DFT results

In the lab, PbSbO2Br (alloy, I4/mmm) shows a band gap of 2.67 eV (UV/Vis diffuse reflectance). Calculations on PbSbO2Br (I4mm) with DFT-HSE06 yield a calculated energy gap of 2.24 eV.
With DFT-PBEsol, we obtain for MgAu2GeS2Se2 (C2) a polycrystalline transverse sound velocity of 1.333 km s⁻¹ and an elastic-constant Debye temperature TD of 154.8 K.
With PET-OMat-S (machine-learned potential), we obtain for Cs3RbNi2O4 (Amm2, #38) a bulk modulus B of 24 GPa.
Calculations on InGa4Al2As7 (R3m) with DFT-PBEsol yield a cell volume per atom of 23.5 Å³ per atom.